DFT results

Task: estimate the r2SCAN+rVV10 result for Han purple (BaCuSi2O6) (I4/mmm, tetragonal).
Answer: volumetric mass density 4.29 g/cc, formation energy with respect to competing phases 6 meV per atom and cohesive energy per atom 6.04 eV atom⁻¹

Task: estimate the r²SCAN result for ordered In0.5Al0.5P (Pna21, orthorhombic).
Answer: high-frequency dielectric constant ε_∞ (r2SCAN) 8.30

Q: What does PBEsol+Gutzwiller give for lanthanum titanium trioxide (LaTiO3) (R-3c, rhombohedral)?
A: The mass enhancement in the Gutzwiller approximation is 1.11, the γ per f.u. (Gutzwiller) is 8.2 mJ/(mol K²) and the single-component local moment m_rms of the most magnetic site within the Gutzwiller approximation (GA) is 1.32 Bohr magnetons.

Q: What does r2SCAN+U give for iron tetrafluoride (FeF4) (P-421m, tetragonal)?
A: The degree of spin polarisation of a current flowing in the best direction is 0.0 %, the maximum altermagnetic spin splitting is 0.00 eV, the average AM spin splitting is 0.000 eV and the energy of the lowest non-altermagnetic order relative to the lowest altermagnetic order is -1.1 meV per magnetic atom.

Task: estimate the r2SCAN with spin-orbit coupling result for SrCaPb (Pnma).
Answer: VB-edge spin splitting Δ_v from r2SCAN 0.000 meV, r2SCAN-calculated Rashba SOC parameter α of the VB edge 0.00 eV Å, spin splitting at the bottom of the conduction band with the r2SCAN meta-GGA 0.000 meV, α_R (CBM, r2SCAN) 0.00 eV Å and valley splitting at the valence band maximum (r2SCAN) 0.000 meV

Task: estimate the r2SCAN+rVV10 result for manganese cobalt phosphide (MnCoP) (P4/nmm, tetragonal).
Answer: largest atom-resolved magnetic moment 3.38 Bohr magnetons, magnetisation μ_0M 0.00 T, abs(P(E_F)) 0.0 % and energy of the lowest non-ferromagnetic order relative to the ferromagnetic state -43 meV per magnetic atom
As measured, MnCoP (Pnma) has a net moment of 1.01 μB/atom (from the magnetisation).

Task: estimate the r²SCAN result for mercury tin fluoride (Hg3SnF6) (R-3, rhombohedral).
Answer: mean atomic volume 18 A^3/atom

Q: What does r2SCAN+rVV10 give for Ti2PoO6 (P-31m, trigonal)?
A: The E_f is -2.6 eV atom⁻¹.

Task: estimate the r²SCAN result for LiBi(BO3)2 (R-3, rhombohedral).
Answer: volumetric mass density 5.44 g/cc, formation energy with respect to competing phases 60 meV per atom and cohesive energy per atom 5.29 eV atom⁻¹

Task: estimate the r2SCAN+U result for LuFeO3 (Cmcm).
Answer: magnetic moment 0.0 Bohr magnetons per atom
In experiments on LuFeO3 (orthoferrite, Pnma), the saturation moment per atom is 0.0108 μB (in a saturating field, weak ferromagnetic moment of canted antiferromagnet).

Task: estimate the r2SCAN+D4 result for S2O3F4 (P1).
Answer: volumetric mass density 2.35 g/cc

Task: estimate the r²SCAN result for A-site-ordered perovskite BaLaCo2O6 (P4/mmm, tetragonal).
Answer: volumetric mass density 7.02 g/cc, formation energy with respect to competing phases 74 meV per atom, cohesive energy per atom 5.47 eV atom⁻¹ and N(E_F) 0.39 per eV per atom

Q: What does r²SCAN give for radium strontium uranium oxide (Ra4SrUO8) (C2, monoclinic)?
A: The E_f is -3.1 eV atom⁻¹.

Q: What does HSE06 give for Rb2ZrSe6 (P3)?
A: The calculated smallest direct gap is 2.34 eV.

Q: What does HSE06 give for strontium nickelate (SrNiO3) (Pnma, orthorhombic)?
A: The calculated smallest direct gap is 3.34 eV.

Task: estimate the r2SCAN+rVV10 result for lanthanum ruthenium bromide (La2Ru2Br) (P-6m2, hexagonal).
Answer: E_f -0.8 eV atom⁻¹

Q: What does PBE give for intermetallic Dy2PtAu3In2 (R3m, rhombohedral)?
A: The E_f is -0.8 eV atom⁻¹.

Q: What does HSE06 give for strontium zinc tungstate (Sr2ZnWO6) (I4/m, tetragonal)?
A: The calculated smallest direct gap is 4.73 eV.

Task: estimate the r2SCAN+rVV10 result for cesium chromium tribromide (CsCrBr3) (Cmcm, orthorhombic).
Answer: volumetric mass density 4.53 g/cc, formation energy with respect to competing phases 12 meV per atom and cohesive energy per atom 3.25 eV atom⁻¹

Task: estimate the r²SCAN result for Ba3PBr3 (P21/m, monoclinic).
Answer: volumetric mass density 4.10 g/cc and cohesive energy per atom 4.05 eV atom⁻¹

Task: estimate the r2SCAN+D4 result for C3Se2Cl4 (P21/m, monoclinic).
Answer: mean atomic volume 22 A^3/atom

Q: What does r²SCAN give for KBaSb (P-62m)?
A: The mean atomic volume is 41 A^3/atom.

Task: estimate the PBE result for KBaIrP2 (Cmcm).
Answer: E_f -0.6 eV atom⁻¹

Task: estimate the r²SCAN result for potassium zinc telluride (K2ZnTe2) (Imm2, orthorhombic).
Answer: magnetic moment 0.0 Bohr magnetons per atom

Q: What does r²SCAN give for silver copper fluoride (Ag2CuF4) (Cmce, orthorhombic)?
A: The mean atomic volume is 13 A^3/atom.

Q: What does r²SCAN give for K2PtZn (P-3m1)?
A: The E_f is -0.2 eV atom⁻¹.

Task: estimate the HSE06 result for silver bismuth sulfide (AgBiS2) (I41/amd, tetragonal).
Answer: calculated smallest direct gap 0.86 eV

Q: What does the free ion's multiplets give for Eu2BrClF2 (P4mm, tetragonal)?
A: The effective magnetic moment of the free f ion at 300 K is 7.9 Bohr magnetons.

Task: estimate the r²SCAN result for cubic magnesium peroxide.
Answer: first-step weight loss due to O2 release 28.4 %

Task: estimate the r²SCAN result for nickel iron oxide (Ni3Fe2O6) (C2/m, monoclinic).
Answer: E_f -1.3 eV atom⁻¹

Task: estimate the r²SCAN result for lithium barium osmium oxide (Li2BaOs2O7) (I4/mmm, tetragonal).
Answer: E_f -1.8 eV atom⁻¹

Task: estimate the r²SCAN result for Ba2Mn4GeP3 (P4mm).
Answer: mean atomic volume 22 A^3/atom